{"compound": "Sc3InO6", "space_group": "Pm, No. 6", "method": "r2SCAN meta-GGA", "average volume per atom [Å³/atom]": 13}
{"compound": "Al4Pt", "space_group": "C2/m, No. 12", "system": "at 10 GPa", "method": "DFT-LDA", "average volume per atom [Å³/atom]": 14}
{"compound": "Sn2LuCsO6", "space_group": "Amm2, No. 38", "system": "at 1.5 GPa", "method": "r2SCAN meta-GGA", "average volume per atom [Å³/atom]": 14}
{"compound": "SnGa2Co6Mn3", "space_group": "P-3m1, No. 164", "system": "-1.2% uniaxial strain along [0001]", "method": "DFT (PBEsol)", "average volume per atom [Å³/atom]": 12}
{"compound": "TaHfVC3", "space_group": "P-3m1, No. 164", "system": "P-3m1 order with 17% unlike pairs", "method": "DFT (PBE)", "average volume per atom [Å³/atom]": 11}
{"compound": "inverse perovskite InSc3N", "method": "DFT (PBE)", "average volume per atom [Å³/atom]": 18, "expt.": "volume 17.60 Å³/atom (diffraction)"}
{"compound": "Mg4SnSiO8", "space_group": "P3m1", "system": "+1.5% uniaxial strain along [0001]", "method": "MACE-MPA-0 (machine-learned potential)", "average volume per atom [Å³/atom]": 12}
{"compound": "RuNbO4", "space_group": "Cmmm, No. 65", "method": "DFT (PBE)", "average volume per atom [Å³/atom]": 11}
{"compound": "SnSiO4", "space_group": "I41md, No. 109", "method": "DFT (PBEsol)", "average volume per atom [Å³/atom]": 10}
{"compound": "Sn5CdMg2Se8", "space_group": "Pm, No. 6", "system": "+2.4% biaxial strain in the (001) plane", "method": "rev-vdW-DF2", "average volume per atom [Å³/atom]": 29}
{"compound": "TiWO4", "space_group": "Cmmm, No. 65", "system": "+2% uniaxial strain along [010]", "method": "PET-MAD-S 1.6 (machine-learned potential)", "average volume per atom [Å³/atom]": 11}
{"compound": "MoWN2", "space_group": "P63/mmc, No. 194", "system": "+1.5% biaxial strain in the (0001) plane", "method": "DFT (PBE)", "average volume per atom [Å³/atom]": 10}
{"compound": "PbHgTe2", "space_group": "P3m1", "method": "PBE+D3", "average volume per atom [Å³/atom]": 41}
{"compound": "AgBSi", "space_group": "P63/mmc, No. 194", "system": "at 10 GPa", "method": "optB86b-vdW", "average volume per atom [Å³/atom]": 13}
{"compound": "Mn2MgS4", "space_group": "Fd-3m, No. 227", "system": "-4.5% uniaxial strain along [110]", "method": "DFT-LDA", "average volume per atom [Å³/atom]": 16}
{"compound": "Ga2O3", "space_group": "P-3m1, No. 164", "method": "DFT (PBE)", "average volume per atom [Å³/atom]": 12, "expt.": "Ga2O3 (C2/m): volume 10.44 Å³/atom (273 K, diffraction)"}
{"compound": "Pb3GeSn2", "space_group": "Cm, No. 8", "method": "LAK", "average volume per atom [Å³/atom]": 39}
{"compound": "AlGa3NSb3", "space_group": "P3m1, No. 156", "method": "DFT (PBE)", "average volume per atom [Å³/atom]": 26}
{"compound": "cubic perovskite BaGeO3", "system": "at 2 GPa", "method": "MACE-MPA-0 (machine-learned potential)", "average volume per atom [Å³/atom]": 12}
{"compound": "Ti4ZrN5", "space_group": "C2/m, No. 12", "system": "-2% uniaxial strain along [010]", "method": "DFT (PBEsol)", "average volume per atom [Å³/atom]": 10}
{"compound": "SnGa", "space_group": "Aem2", "method": "PET-OMAD-S (machine-learned potential)", "average volume per atom [Å³/atom]": 25}
{"compound": "AlKSTe", "space_group": "Pmm2, No. 25", "method": "PET-OMat-S (machine-learned potential)", "average volume per atom [Å³/atom]": 33}
{"compound": "CuPt-ordered AlGaAs2", "space_group": "R3m, No. 160", "system": "+3.6% biaxial strain in the (0001) plane", "method": "SevenNet-0 (machine-learned potential)", "average volume per atom [Å³/atom]": 25}
{"compound": "C15 Cu2Mg", "system": "at 10 GPa", "method": "DFT (PBE)", "average volume per atom [Å³/atom]": 13, "expt.": "Cu2Mg (Fd-3m) at ambient pressure: volume 14.42 Å³/atom (diffraction)"}